Computed values

When Sr2SnO4 (strontium orthostannate) (space group Cmce) is calculated with GW (G0W0@r²SCAN), the calculated minimum direct band gap is 5.36 eV, the QP weight at the VBM is 0.77, the renormalisation factor Z at the conduction-band minimum is 0.84, the calculated band gap including spin-orbit coupling is 5.25 eV and the calculated smallest same-k valence-to-conduction gap with SOC is 5.36 eV. Experimentally, it has an optical gap of 4.6 eV (roughly, at an unstated temperature, by optical absorption).
We ran HSE06 hybrid DFT on KMgIrCl6 (space group P-31c) and found that its calculated minimum direct band gap is 3.92 eV, its calculated band gap including spin-orbit coupling is 3.75 eV and its calculated smallest same-k valence-to-conduction gap with SOC is 3.75 eV.
We ran HSE06 hybrid DFT on Cs2RbAl3F12 (space group R-3m) and found that its calculated minimum direct band gap is 9.34 eV and its calculated band gap including spin-orbit coupling is 9.29 eV.
When BiBO3 (bismuth orthoborate) (space group R3m) is calculated with HSE06 hybrid DFT, the calculated minimum direct band gap is 4.94 eV, the calculated band gap including spin-orbit coupling is 4.12 eV and the calculated smallest same-k valence-to-conduction gap with SOC is 4.57 eV.
We ran HSE06 hybrid DFT on YCuSnTe3 (space group P21/m) and found that its calculated minimum direct band gap is 1.40 eV, its calculated band gap including spin-orbit coupling is 0.99 eV and its calculated smallest same-k valence-to-conduction gap with SOC is 1.35 eV.
We ran HSE06 hybrid DFT on Sr2TeF2 (space group I4/mmm) and found that its calculated minimum direct band gap is 3.47 eV, its calculated band gap including spin-orbit coupling is 3.09 eV and its calculated smallest same-k valence-to-conduction gap with SOC is 3.20 eV.
We ran HSE06 hybrid DFT on RbTeS3 (space group P-1) and found that its calculated minimum direct band gap is 2.24 eV, its calculated band gap including spin-orbit coupling is 2.18 eV and its calculated smallest same-k valence-to-conduction gap with SOC is 2.21 eV.
When SrLa2Cu2O6 (space group I4/mmm) is calculated with HSE06 hybrid DFT, the calculated minimum direct band gap is 3.23 eV.
We ran r²SCAN+rVV10 on TlBS2 (space group R-3c) and found that its calculated minimum direct band gap is 2.21 eV and its calculated band gap including spin-orbit coupling is 1.97 eV.
When AgZnVO4 (space group I-4) is calculated with GW (G0W0@r²SCAN), the calculated minimum direct band gap is 4.34 eV, the QP weight at the VBM is 0.74, the renormalisation factor Z at the conduction-band minimum is 0.80, the calculated band gap including spin-orbit coupling is 4.12 eV and the calculated smallest same-k valence-to-conduction gap with SOC is 4.25 eV.
When scheelite lutetium orthovanadate is calculated with HSE06 hybrid DFT, the calculated minimum direct band gap is 4.18 eV and the calculated band gap including spin-orbit coupling is 4.17 eV. As measured, LuVO4 (I41/amd) has a band gap of 3.8 eV (single crystal).
We ran HSE06 hybrid DFT on Te (space group R-3) and found that its calculated minimum direct band gap is 1.02 eV, its calculated band gap including spin-orbit coupling is 0.84 eV and its calculated smallest same-k valence-to-conduction gap with SOC is 0.89 eV. Experiment gives Te (P3121) a band gap of 0.34 eV (crystalline Te). Experiment gives Te (hexagonal, P3121) a band gap of 0.33 eV.
We ran HSE06 hybrid DFT on Ca2PbCuF8 (space group P-1) and found that its calculated minimum direct band gap is 4.03 eV and its calculated band gap including spin-orbit coupling is 3.91 eV.
We ran HSE06 hybrid DFT on LiDyP4O12 (lithium dysprosium tetraphosphate) (space group C2/c) (remark: 4f levels left out) and found that its calculated minimum direct band gap is 8.13 eV.
We ran HSE06 hybrid DFT on Sr3TaP3O (space group Pnma) and found that its calculated minimum direct band gap is 2.01 eV, its calculated band gap including spin-orbit coupling is 1.98 eV and its calculated smallest same-k valence-to-conduction gap with SOC is 2.01 eV.
We ran HSE06 hybrid DFT on Cs3K(SeO3)2 (space group P-3m1) and found that its calculated minimum direct band gap is 5.54 eV and its calculated band gap including spin-orbit coupling is 5.51 eV.
We ran HSE06 hybrid DFT on SrDyIO6 (space group P-31c) (remark: 4f levels left out) and found that its calculated minimum direct band gap is 4.63 eV, its calculated band gap including spin-orbit coupling is 4.53 eV and its calculated smallest same-k valence-to-conduction gap with SOC is 4.61 eV.
When Ag3UI2Cl6 (space group C2/m) is calculated with HSE06 hybrid DFT, the calculated minimum direct band gap is 1.92 eV.
When Sr2MnAlS5 (space group P1) is calculated with HSE06 hybrid DFT, the calculated minimum direct band gap is 1.31 eV.
We ran HSE06 hybrid DFT on K5BaNbP4 (space group Cc) and found that its calculated minimum direct band gap is 1.91 eV and its calculated band gap including spin-orbit coupling is 1.82 eV.
We ran HSE06 hybrid DFT on KEuPO4 (space group Pnma) and found that its calculated minimum direct band gap is 3.39 eV.
We ran r2SCAN meta-GGA on In2AlCrS6 (space group C2/c) and found that its calculated minimum direct band gap is 1.58 eV.
When Cu2FeSiS4 (space group I-42m) is calculated with r2SCAN meta-GGA, the calculated minimum direct band gap is 0.86 eV.
When MgScTiS4 (space group Imma) is calculated with HSE06 hybrid DFT, the calculated minimum direct band gap is 1.53 eV.
We ran HSE06 hybrid DFT on CsRbNa2I4 (space group P2/m) and found that its calculated minimum direct band gap is 4.65 eV, its calculated band gap including spin-orbit coupling is 4.31 eV and its calculated smallest same-k valence-to-conduction gap with SOC is 4.31 eV.
We ran HSE06 hybrid DFT on CuHg2GaTe4 (space group I-4) and found that its calculated minimum direct band gap is 0.61 eV, its calculated band gap including spin-orbit coupling is 0.34 eV and its calculated smallest same-k valence-to-conduction gap with SOC is 0.34 eV.
When BaCuTiSe3 (space group Cmcm) is calculated with r2SCAN meta-GGA, the calculated minimum direct band gap is 0.45 eV.
When MnGe2F6 (space group P21/c) is calculated with HSE06 hybrid DFT, the calculated minimum direct band gap is 5.20 eV.
We ran HSE06 hybrid DFT on Ba6Co6O16F (space group Cm) and found that its calculated minimum direct band gap is 2.00 eV.
When KBaGdMo3O12 (space group C2) is calculated with r2SCAN meta-GGA, the calculated minimum direct band gap is 4.04 eV.
We ran HSE06 hybrid DFT on Cs2PtTeO6 (space group P-3m1) and found that its calculated minimum direct band gap is 4.80 eV, its calculated band gap including spin-orbit coupling is 4.40 eV and its calculated smallest same-k valence-to-conduction gap with SOC is 4.60 eV.
When PbClF (lead chlorofluoride) (space group Pnma) is calculated with HSE06 hybrid DFT, the calculated minimum direct band gap is 5.16 eV, the calculated band gap including spin-orbit coupling is 4.36 eV and the calculated smallest same-k valence-to-conduction gap with SOC is 4.60 eV. In the lab, PbClF (P4/nmm) shows a band gap of 5.2 eV (single crystal, reflection spectroscopy).